Calculated properties

Cd2Zn2S3Se (Pm) / MACE-MPA-0 (machine-learned potential) / mean atomic volume 24.0 Å^3/atom
rock-salt HfC (Fm-3m, cubic), +2.25% [001]/[110] shear strain / vdW-DF2 / min. optical phonon freq. at Γ (imag. as negative) 373.9 1/cm
Mo2S2SeTe (P3m1), +1% biaxial strain in the (0001) plane / PBE+rVV10L / mean atomic volume 20.8 Å^3/atom
Cd$_2$HgSeTe$_2$ (P3m1, trigonal) / DFT-PBEsol / min. optical phonon freq. at Γ (imag. as negative) 22.36 1/cm
ordered PbSe$_{0.5}$Te$_{0.5}$ (P4/mmm, tetragonal), +1.5% uniaxial deformation along [110], cell otherwise fixed / BLYP / theoretical bandgap 0.36 eV; vs measured: unstrained PbSe0.5Te0.5 (alloy, Fm-3m): band gap = 0.3 eV (300 K, optical gap)
WSSe (R3m, rhombohedral) / r2SCAN+D3(BJ) (remark: doubtful) / calculated density 8.501 g/cm^3 / cell parameter a 3.233 Å / length of lattice vector c 19.09 Å
LaIn2BO6 (R32) / HSE06@PBE / theoretical direct gap E$_g$,dir 2.729 eV
HfZrV$_2$O$_8$ (Pm, monoclinic) / DFT-PBE (remark: doubtful: it includes the strain energy of another functional's geometry) / ΔE$_f$ -2.83 eV atom⁻¹
Ge$_6$SSe$_3$Te$_2$ (Cm, monoclinic) / MACE-MPA-0 (machine-learned potential) / mean atomic volume 24.8 Å^3/atom
CsNaMgSe2 (P-4m2) / PET-OMat-S+D3(BJ) (machine-learned potential) / mean atomic volume 31.6 Å^3/atom
Sc$_3$Ti$_2$N$_3$O$_4$ (I-4m2, tetragonal) / SevenNet-0 (machine-learned potential) / min. optical phonon freq. at Γ (imag. as negative) -248.3 1/cm
AlYO3 (P3m1), +2% biaxial strain in the (0001) plane, other dimensions held / GW (G0W0@PBE) / theoretical bandgap 4.13 eV
BaSbPO$_2$ (P4/mmm, tetragonal) / DFT-r2SCAN / elastic stiffness coefficient c$_{33}$ 185.3 GPa / elastic stiffness coefficient c$_{44}$ 41.06 GPa / Hill-averaged Poisson ratio 0.238 / polycrystalline longitudinal elastic wave velocity v$_l$ 5.407 km s⁻¹ / transverse acoustic velocity v$_T$ in polycrystalline form 3.170 km s⁻¹ / θ$_D$ from the mean sound velocity 397.2 K
Li3Ga2 (R-3m) / DFT-r2SCAN / calculated density 3.598 g/cm^3 / length of lattice vector c 13.78 Å; vs measured: a = 4.367, c = 13.896 Å (diffraction)
SrMnIn$_2$ (P4/nmm, tetragonal) / PET-OMat-S (machine-learned potential) (remark: doubtful: it relaxed to a cell whose proportions differ from the given one's by over 8%) / ΔE$_f$ 0.01 eV atom⁻¹
Ge-II / MACE-MPA-0 (machine-learned potential) / relative energy E$_{rel}$ (reference: P63/mmc structure) 227.3 meV/atom
NaLiTa$_2$O$_6$ (Pmm2, orthorhombic) / DFT-PBE / mean atomic volume 12.7 Å^3/atom
ScMg2TaS6 (Fm-3m) / DFT-PBEsol / calculated density 3.496 g/cm^3 / average nearest-neighbor distance ⟨d$_{NN}$⟩ 2.584 Å / cell parameter a 9.609 Å / avg. NN distance at the Mg site (12 neighbors) 3.397 Å
Sc4IrCuZn2 (R-3m) / DFT-PBEsol / min. optical phonon freq. at Γ (imag. as negative) 87.19 1/cm
La$_4$AgAlSn$_2$ (C2/m, monoclinic) / revPBE / density of electronic states g(E) within roughly 0.2 eV on either side of the Fermi level 0.835 states/eV per atom
In$_2$GaAl$_2$Sb$_5$ (R3m, rhombohedral) / PET-MAD-S 1.6 (machine-learned potential) / compression modulus 46 GPa
wurtzite InAs (P6$_3$mc, hexagonal) / SevenNet-l3i5 (machine-learned potential) / min. optical phonon freq. at Γ (imag. as negative) 48.64 1/cm
Mg14AlGa (P-6m2) / optB88-vdW / density of electronic states g(E) within roughly 0.4 eV on either side of the Fermi level 0.395 states/eV per atom
Ru7Co (Pmmm), +2.4% biaxial strain in the (001) plane / SevenNet-l3i5 (machine-learned potential) / energy difference ΔE with respect to the unstrained lattice 21.22 meV/atom / direction-averaged in-plane stress σ$_{ip}$ (positive for tension) 10.20 GPa
TiWRh$_2$ (P4/mmm, tetragonal) / WC / mean atomic volume 14.6 Å^3/atom
FeAs$_2$ (Pnnm, orthorhombic) / HSEsol / theoretical bandgap 1.28 eV; vs measured: band gap = 0.2 eV (marcasite/loellingite type, 300 to 550 K, thermal gap, from slope Eg/2kT, resistivity vs temperature)
ordered Sn$_{0.5}$Ge$_{0.25}$Si$_{0.25}$ (R3m, rhombohedral) / MACE-MPA-0 (machine-learned potential) / ΔE$_f$ 0.14 eV atom⁻¹
Pb3SeO6 (Cmcm), on the lattice of Pb3SO6 / HSE06@PBE / theoretical direct gap E$_g$,dir 2.963 eV
Ga$_3$P$_2$As (P3m1, trigonal), in the unit cell of In$_3$P$_2$As / GFN1-xTB (tight binding) / min. optical phonon freq. at Γ (imag. as negative) 57.63 1/cm
ordered Ge$_{0.5}$Si$_{0.5}$O$_2$ (Cmmm, orthorhombic), -0.8% [100] uniaxial strain / revPBE+D3(BJ) / m$_h$* (harmonic average over directions) 1.300 m_0 / energy difference ΔE with respect to the unstrained lattice 0.899 meV/atom / uniaxial stress (tension positive) -4.024 GPa
MgCdZn$_2$O$_4$ (Pm, monoclinic) / DFT-PBEsol / cell parameter a 5.349 Å / b-axis length 3.316 Å / length of lattice vector c 5.805 Å / calculated density 5.345 g/cm^3 / average nearest-neighbor distance ⟨d$_{NN}$⟩ 1.994 Å / conventional unit-cell parameter β 90.25 degrees
SrLaZnNbO$_6$ (F-43m, cubic) / DFT-PBE / mean atomic volume 13.1 Å^3/atom